DFT results

Task: estimate the DFT (r2SCAN) result for NaSn3 [Pm-3m] (uniaxial strain ∥ [001]: -1.2%).
Answer: N(E) within ~0.2 eV of E_F 0.425 states/eV per atom, strain-induced change in total energy 0.454 meV atom⁻¹ and applied uniaxial stress (σ > 0 for tension) -0.526 GPa

Task: estimate the DFT-PBEsol result for a sheet of SnMgO2 (-1% biaxial strain in its plane).
Answer: CBM effective mass 0.72 m_0

Q: What does LAK give for Sc3Ga2AlN6 [Cm] (constrained to the In3Ga2AlN6 lattice)?
A: The theoretical minimum vertical band gap is 3.415 eV.

Q: What does DFT-PBE give for Sr2ZrTiO6 [Amm2] (P = 4 GPa)?
A: The theoretical electronic band gap is 2.70 eV.

Q: What does DFT-PBEsol give for K2IrF6 [P-3m1]?
A: The theoretical electronic band gap is 0.00 eV.

Q: What does DFT-PBEsol give for L12 LaSn3 [Pm-3m] (remark: without LO-TO splitting)?
A: The highest-frequency Γ mode without LO–TO splitting is 148 1/cm.

Task: estimate the PBE+D3(BJ) result for VMoSe4 [P-6m2] (constrained to the NbMoSe4 lattice).
Answer: net spin moment 0.15 μB per atom

Task: estimate the DFT-PBEsol result for ZnTe (remark: without LO-TO splitting).
Answer: highest-frequency Γ mode without LO–TO splitting 182 1/cm
Experimentally, ZnTe (F-43m) has a highest zone-centre phonon of 176.8 cm⁻¹ (inelastic neutron scattering at room temperature).

Task: estimate the DFT-PBEsol result for L10 CoPt [P4/mmm].
Answer: c-axis Drude plasma frequency 6.612 eV, ρ_0λ averaged over transport directions 5.817 10⁻¹⁶ Ω m², basal-plane ρλ 5.442 10⁻¹⁶ Ω m² and ρλ figure of merit for c-axis transport 6.747 10⁻¹⁶ Ω m²

Task: estimate the DFT (LDA) result for InAlN2 [P3m1] ((0001) in-plane biaxial strain of +0.75%) (remark: doubtful).
Answer: relative permittivity ε_r (electronic contribution, averaged over directions) 6.077

Task: estimate the DFT-PBEsol result for a free-standing 2D crystal of CrOF.
Answer: orientationally averaged effective hole mass (harmonic average) 0.647 m_0 and maximum local spin moment 2.385 μB

Q: What does DFT-PBE give for MnPtP [F-43m]?
A: The V/N is 16.8 A^3/atom.

Q: What does r²SCAN0 give for BiNiO3 [R3c] (spins ferromagnetic) (remark: doubtful)?
A: The maximum local spin moment is 1.397 μB.
Experiment gives BiNiO3 (P-1) an ordered moment of 1.76 μB (for Ni, 5 K, neutron powder diffraction).

Q: What does DFT-PBEsol give for ZrSiC2 [P3m1]?
A: The crystallographic density D_x is 4.522 g/cm³, the ⟨d_NN⟩ is 1.981 Å, the a-axis length is 3.295 Å, the lattice parameter c is 16.79 Å and the Zr-site bond length averaged over the 4 nearest neighbours is 2.138 Å.

Q: What does rev-vdW-DF2 give for a free-standing 2D crystal of PtPdS4?
A: The EA is 5.05 eV.

Task: estimate the DFT-PBEsol result for Ag2CuSn [Pmn21] (+1.6% (100) biaxial strain, out-of-plane dimension fixed).
Answer: N(E) within ~0.2 eV of E_F 0.282 states/eV per atom, strain-induced change in total energy 5.484 meV atom⁻¹ and avg. in-plane stress (+ = tension) 3.282 GPa

Q: What does PET-OMat-S (machine-learned potential) give for Ti3C2Ge [P63/mmc]?
A: The V/N is 12.4 A^3/atom.

Q: What does DFT-PBEsol give for Cs2NaYCl6 [P4/mmm] (P4/mmm order with 33% unlike pairs)?
A: The total energy with respect to the Fm-3m-ordered phase is 68.83 meV atom⁻¹.

Task: estimate the vdW-DF-cx result for 4H-ZnS [P63mc].
Answer: theoretical electronic band gap 2.38 eV
As measured, it has a band gap of 3.85 eV (4H).

Q: What does DFT-PBEsol give for LaCd [Pm-3m] (constrained to the LaZn lattice)?
A: The N(E) within ~0.2 eV of E_F is 1.113 states/eV per atom and the mean Fermi speed is 4.209 10⁵ m/s.

Task: estimate the PBE+U result for LiNi2SbO4 [P4/nmm].
Answer: net spin moment 0.00 μB per atom

Q: What does PET-OMat-S (machine-learned potential) give for Cu2Co5Ni [P4/mmm]?
A: The lowest zone-centre optic mode frequency (negative when imaginary) is 75.29 1/cm.

Task: estimate the GLLB-SC result for a sheet of Hf2ZrSe6 (+3% biaxial strain in its plane).
Answer: CBM effective mass 0.44 m_0

Task: estimate the PET-OMat-S (machine-learned potential) result for Co3Pd3Sb2 [P4mm].
Answer: lowest zone-centre optic mode frequency (negative when imaginary) 74.34 1/cm

Task: estimate the r²SCAN+D3(BJ) result for CdMgCl4 [C2/m].
Answer: lowest zone-centre optic mode frequency (negative when imaginary) 73.84 1/cm

Q: What does PBE+D3(BJ) give for NbSSe [R3m] (on the lattice of ReSSe)?
A: The ⟨d_NN⟩ is 2.471 Å and the Nb-site bond length averaged over the 6 nearest neighbours is 2.495 Å.

Task: estimate the DFT-PBEsol result for orthorhombic LaVO3.
Answer: crystallographic density D_x 6.727 g/cm³, ⟨d_NN⟩ 2.065 Å, a-axis length 5.503 Å, b-axis length 7.774 Å, lattice parameter c 5.490 Å and V-site bond length averaged over the 6 nearest neighbours 1.984 Å
When LaVO3 (Pnma) is measured, a = 5.556, b = 7.849, c = 5.553 Å (diffraction, on the paper's own axes).

Q: What does PET-OMat-S (machine-learned potential) give for WMoIrAg [Pmm2] (+0.8% uniaxial strain along [100])?
A: The V/N is 15.7 A^3/atom.

Q: What does vdW-DF give for NaMgHBr2 [Pmmm] (at 5 GPa)?
A: The V/N is 19.8 A^3/atom.

Task: estimate the DFT-PBE result for Ti4ZnPbC2 [P-6m2] (uniaxial strain ∥ [11-20]: -3%).
Answer: average Poisson strain 0.649 %

Q: What does rev-vdW-DF2 give for NaSbS2 [R-3m] (remark: without LO-TO splitting)?
A: The highest-frequency Γ mode without LO–TO splitting is 253 1/cm.

Q: What does DFT-PBEsol give for vacancy-ordered double perovskite Rb2SnBr6 [Fm-3m] (P = 1 GPa)?
A: The a-axis length is 10.40 Å, the crystallographic density D_x is 4.537 g/cm³, the ⟨d_NN⟩ is 2.844 Å, the minimum first-shell distance around Sn is 2.606 Å, the maximum first-shell Sn–neighbour separation r_max is 2.606 Å and the (V − V_0)/V_0 is -6.102 %.
When Rb2SnBr6 (Fm-3m) at ambient pressure is measured, a = 10.577 Å (single crystal, 101 K, single-crystal X-ray diffraction).